DFT results

r²SCAN run on InGaTe in P3m1, no. 156, +2% strain along the [0001] axis, no transverse cell relaxation finished: mean NN distance = 2.955 Å, minimum first-shell coordination distance d_min of In = 3.035 Å, maximum first-shell In–neighbour separation r_max = 3.177 Å
HSE06 run on Ti4Zn in I4/mmm, no. 139 (remark: doubtful: it relaxed to a cell whose proportions differ from the given one's by over 8%) finished: electronic density of states near the Fermi level (within about 0.2 eV) = 0.746 states/eV per atom, G_H = 68.82 GPa, Young's modulus (Voigt–Reuss–Hill average) = 173.8 GPa, elastic stiffness c11 = 229.6 GPa, elastic stiffness c12 = 29.50 GPa, elastic stiffness c13 = 108.2 GPa
GGA-PBEsol run on FrCs3Cl4 in Cmmm, no. 65 finished: G_H = 6.51 GPa, Young's modulus (Voigt–Reuss–Hill average) = 17.00 GPa, polycrystalline Poisson's ratio ν (Hill average) = 0.307, polycrystalline P-wave velocity = 2.477 km s⁻¹, S-wave velocity of the polycrystalline material = 1.308 km s⁻¹
Stillinger-Weber (force field) run on ordered CdSe0.2Te0.8 in R3m, no. 160, biaxially strained by -3% in the (0001) plane, cell otherwise fixed (remark: without LO-TO splitting) finished: highest phonon wavenumber at q = 0 (without LO–TO splitting) = 248 cm-1
PET-OMat-S (machine-learned potential) run on TaAgPtNi in I-4m2, no. 119 (remark: without LO-TO splitting) finished: highest phonon wavenumber at q = 0 (without LO–TO splitting) = 203 cm-1
GGA-PBEsol run on GaAl3P2As2 in Cmm2, no. 35 finished: V/N = 21.6 A^3/atom
HSE06 run on Pt8NiAg in P2/m, no. 10 (remark: doubtful) finished: ΔH_f = -0.10 eV atom⁻¹
PET-OMat-S (machine-learned potential) run on ZrNbAs in I4/mmm, no. 139 finished: ΔH_f = -0.83 eV atom⁻¹
r²SCAN run on FeNi4 in Immm, no. 71 (remark: without LO-TO splitting) finished: highest phonon wavenumber at q = 0 (without LO–TO splitting) = 280 cm-1
GGA-PBEsol run on ordered TiSi0.5Ge1.5 in C2, no. 5 finished: V/N = 15.1 A^3/atom
HSE06 run on Cu2ZnI4 in I-42m, no. 121 finished: computed direct band gap = 3.092 eV [experiment: Cu2ZnI4 (I-42m): band gap = 3.1 eV (film, optical absorption)]
r²SCAN run on TaNi2Al in Fm-3m, +1% biaxial strain in the (001) plane finished: electronic density of states near the Fermi level (within about 0.2 eV) = 0.553 states/eV per atom, average Fermi velocity = 3.772 10⁵ m/s, energy difference ΔE with respect to the unstrained lattice = 1.306 meV atom⁻¹, ⟨σ_∥⟩ (tension positive) = 1.738 GPa
DD-r²SCANH run on C in Fd-3m, +2.4% uniaxial strain along [111] finished: computed VBM–CBM gap = 5.50 eV [experiment: unstrained C (diamond, Fd-3m): band gap = 5.4 eV (298 K)]
r²SCAN run on MgRh5 in P-62m, no. 189, constrained to the MgCu5 lattice finished: c-axis resistivity–mean free path product = 11.32 10⁻¹⁶ Ω m²
PET-OMat-S (machine-learned potential) run on Ta3C2As in P63/mmc, no. 194 finished: lowest q = 0 optical phonon frequency ν_opt (minus sign if imaginary) = 57.05 cm-1
PET-MAD-S 1.6 (machine-learned potential) run on strontium monotelluride (SrTe) in P63/mmc, no. 194, at 4.5 GPa finished: V/N = 34.2 A^3/atom
r²SCAN run on Ta2Ru in P4/mmm, no. 123 finished: V/N = 16.5 A^3/atom
r²SCAN+rVV10 run on FePd2Cu in P4/mmm, no. 123 finished: electronic density of states near the Fermi level (within about 0.2 eV) = 0.567 states/eV per atom, average Fermi velocity = 5.087 10⁵ m/s, DOS spin polarization near E_F = -56.12 %, maximum site-projected spin moment = 3.350 μB
r²SCAN+SOC run on HfNi4Cu in F-43m, no. 216 finished: V/N = 12.2 A^3/atom
BLYP run on Cu3PS4 in P-43m finished: lowest q = 0 optical phonon frequency ν_opt (minus sign if imaginary) = 69.02 cm-1
MACE-MPA-0 (machine-learned potential) run on VGe2W3 in P4/mmm, no. 123 finished: lowest q = 0 optical phonon frequency ν_opt (minus sign if imaginary) = 61.30 cm-1
WC run on CaInGe in P3m1 finished: computed VBM–CBM gap = 0.00 eV
GGA-PBEsol run on Y3CuPbS7 in P63, no. 173 finished: electron band mass = 0.47 m0
PET-MAD-S 1.6 (machine-learned potential) run on CdHgZn2Se3Te in P1, no. 1 finished: V/N = 27.2 A^3/atom
HSE06 run on dimagnesium silicide (Mg2Si) in Fm-3m, no. 225, -2% (111) biaxial strain finished: computed VBM–CBM gap = 0.45 eV [experiment: unstrained Mg2Si (antifluorite, Fm-3m): band gap = 0.77 eV (0 K, indirect)]
HSE06 run on LiBrF4 in I-4 finished: computed VBM–CBM gap = 5.19 eV
r²SCAN run on ordered Sc0.125Al0.875N in P3m1, no. 156 finished: V/N = 10.9 A^3/atom
r²SCAN run on BaRh6Si4 in P-6m2, no. 187 finished: ΔH_f = -0.83 eV atom⁻¹
mBEEF run on zinc telluride (ZnTe) in F-43m, no. 216, -0.5% (001) biaxial strain finished: energy difference ΔE with respect to the unstrained lattice = -0.034 meV atom⁻¹, ⟨σ_∥⟩ (tension positive) = -0.421 GPa
BEEF-vdW run on CsLaS2O8 in P-3m1, no. 164 finished: V/N = 20.8 A^3/atom [experiment: CsLaS2O8 (P21/c): volume = 15.53 Å³/atom (diffraction)]
HSE06 run on ScSbGa2O6 in Pcc2 finished: density ρ = 5.247 g/cm³, mean NN distance = 1.886 Å, length of lattice vector a = 4.880 Å, b-axis lattice constant = 5.227 Å, c-axis lattice parameter = 9.979 Å, mean interatomic distance between scandium and its 6 nearest neighbouring atoms = 2.172 Å
LDA run on Mg2ScZn6 in P6/mmm, no. 191 finished: V/N = 15.8 A^3/atom